With LDA, we obtain for RuHfSr2O6 (space group P4/mbm, #127) (under biaxial strain of -1% in the (001) plane) a volume of 12 Å³ per atom.

With GGA-PBE, we obtain for rhombohedral BaTiO3 (space group R3m) (+2% biaxial strain in the (0001) plane, other dimensions held) (remark: without LO-TO splitting) a highest zone-center phonon of 545 cm⁻¹. Experiment gives unstrained BaTiO3 (R3m) a highest zone-centre phonon of 522 cm⁻¹ (single crystal, Raman scattering).

Calculations on Al2GaScN4 (space group Cm, #8) (-4.5% [010] uniaxial strain) with PET-MAD-S 1.6 (machine-learned potential) yield an energy relative to the unstrained cell of 21.32 meV/atom and a uniaxial stress, positive in tension of -13.46 GPa.

With MS2, we obtain for TiNbSiGe (space group Pmm2) a formation energy of -0.4 eV per atom.